Calculated properties

According to HSE06, hexagonal YCo₃B₂ (yttrium cobalt boride) (P6/mmm) (at 15 GPa) (remark: without LO-TO splitting) has a highest zone-center phonon frequency of 660 cm-1. At the HSE06 level, Zr2Al3 (Fdd2) shows a volume of 18.5 Å³/atom. According to r2SCAN, BaGeS2 (Pm) has a hole mass (harmonic mean over directions) of 1.287 m_e. At the rVV10 level, dehydroxylated pyrophyllite (Al2Si4O11) (P-1) (+1.5% biaxial strain in the (001) plane) (remark: without LO-TO splitting) shows a highest zone-center phonon frequency of 1054 cm-1. At the SevenNet-0 (machine-learned potential) level, orthorhombic ZrGeO₄ (Cmmm) (+0.8% biaxial strain in the (010) plane) shows an energy relative to the unstrained cell of 2.459 meV/atom and a mean in-plane stress, positive in tension of 4.215 GPa. According to PET-OMat-S (machine-learned potential), rhombohedral Sc₃As₂ (scandium arsenide) (R-3m) (remark: without LO-TO splitting) has a highest zone-center phonon frequency of 253 cm-1. At the DD-r2SCANH level, KAgAcScSe4 (P2/m) shows a calculated band gap of 2.52 eV. At the MACE-MPA-0 (machine-learned potential) level, tetragonal intermetallic WRu₃ (I4/mmm) shows a lowest optical phonon at the zone centre (negative if imaginary) of 103.4 cm⁻¹. According to r2SCAN+SOC, tetragonal intermetallic TaZr₂ (I4/mmm) has a formation energy of 0.16 eV/atom. According to HSE06, hexagonal GdCuO₂ (gadolinium copper oxide) (P6₃/mmc) has a mean electron effective mass of 0.69 m_e. According to HSE06, hexagonal intermetallic VIrPd (P6₃/mmc) has a density of states within about 0.2 eV of the Fermi level of 0.507 states/eV per atom, a shear modulus (Hill average) of 76.01 GPa, a Young's modulus (Hill average) of 208.8 GPa, an elastic constant C11 of 393.7 GPa, an elastic constant C12 of 291.6 GPa and an elastic constant C13 of 141.1 GPa. At the AM05 level, trigonal Mg₅ZnS₂Te₄ (P3m1) (+2.4% biaxial strain in the (0001) plane, other dimensions held) shows an energy relative to the unstrained cell of 9.564 meV/atom and a mean in-plane stress, positive in tension of 2.056 GPa. According to PBEsol, monoclinic Bi₂InO₄F (C2/m) has a formation energy of -1.56 eV/atom. In the lab, unstrained Ga2O3 (beta, monoclinic, C2/m) shows a highest zone-centre phonon of 767.3 cm⁻¹ (293 K, polarized micro-Raman). According to r2SCAN, beta-Ga2O3 (C2/m) (-2.4% uniaxial strain along [100]) (remark: without LO-TO splitting) has a highest zone-center phonon frequency of 763 cm-1. According to HSE06, tetragonal Sr₂Ca₂Sb₂S (I4/mmm) has a lowest optical phonon at the zone centre (negative if imaginary) of 47.17 cm⁻¹. At the HISS level, tetragonal intermetallic ZrAgGa₂ (P4/mmm) (at 1.5 GPa) shows a calculated band gap of 0.00 eV. At the vdW-DF3-opt1 level, tetragonal BeMg₃S₄ (beryllium magnesium sulfide) (I-42m) shows a calculated smallest direct gap of 3.465 eV. At the GFN1-xTB (tight binding) level, trigonal ZrSnPt₃Se₁₀ (zirconium tin platinum selenide) (P3m1) (remark: doubtful: it relaxed to a cell whose proportions differ from the given one's by over 8%) shows a volume of 20.0 Å³/atom. Experiment gives CuMnAs (tetragonal Cu2Sb type, P4/nmm) an ordered moment of 3.6 μB (film, for Mn, 300 K, neutron diffraction). According to PBEsol, CuMnAs (P4/nmm) (remark: not the ground state) has a density of states within about 0.2 eV of the Fermi level of 0.649 states/eV per atom, a spin polarisation near the Fermi level of -10.64 % and a largest spin moment on one atom of 2.781 μB. According to r2SCAN+D3(BJ), orthorhombic NaLiCa₂AsP (Pmm2) (1 + 1 superlattice) has a formation energy of -1.08 eV/atom. At the PBEsol level, FeGaSn (F-43m) (remark: not the ground state; doubtful; without LO-TO splitting) shows a highest zone-center phonon frequency of 211 cm-1. At the rVV10 level, tetragonal Pd₅SnSe₂ (palladium tin selenide) (I4/mmm) shows a bulk modulus of 60 GPa. At the PET-OMat-S (machine-learned potential) level, rhombohedral intermetallic Sc₂IrNi₃ (R-3m) shows a lowest optical phonon at the zone centre (negative if imaginary) of 86.50 cm⁻¹. According to LDA, Ag4SiGeSe6 (Cm) (remark: doubtful: it includes the strain energy of another functional's geometry) has a formation energy of -0.10 eV/atom. In experiments on In2O3 (Ia-3), the formation enthalpy is -927.4 kJ/mol (298 K). At the r2SCAN level, In2O3 (R3m) shows a formation energy of -1.77 eV/atom. According to MACE-MPA-0 (machine-learned potential), NiAu2Zn (P4/mmm) has an elastic constant C44 of 66.75 GPa, a Poisson's ratio (Hill average) of 0.361, a longitudinal speed of sound in a polycrystal of 3.687 km/s, a transverse speed of sound in a polycrystal of 1.720 km/s and an elastic Debye temperature of 232.9 K. At the HSE06 level, rhombohedral La₂CoNiSe₆ (lanthanum cobalt nickel selenide) (R-3) shows a volume of 21.3 Å³/atom. At the PBEsol level, tetragonal Al₃BP₄ (P-4m2) shows an elastic constant C33 of 178.2 GPa, an elastic constant C44 of 65.10 GPa, a Poisson's ratio (Hill average) of 0.268, a Vickers hardness (empirical estimate) of 8.176 GPa, a longitudinal speed of sound in a polycrystal of 8.302 km/s and a transverse speed of sound in a polycrystal of 4.673 km/s. At the PBEsol level, orthorhombic intermetallic Ag₈In₃Sn (Imm2) shows a volume of 18.5 Å³/atom. According to WC, Mg4Al (Immm) has a density of states within about 0.2 eV of the Fermi level of 0.401 states/eV per atom. At the PBEsol level, CdZn4O5 (R3m) (+2% biaxial strain in the (0001) plane) (remark: without LO-TO splitting) shows a highest zone-center phonon frequency of 549 cm-1. At the PBEsol level, tetragonal Ti₄CrC₄ (titanium chromium carbide) (I4/m) shows a volume of 10.6 Å³/atom.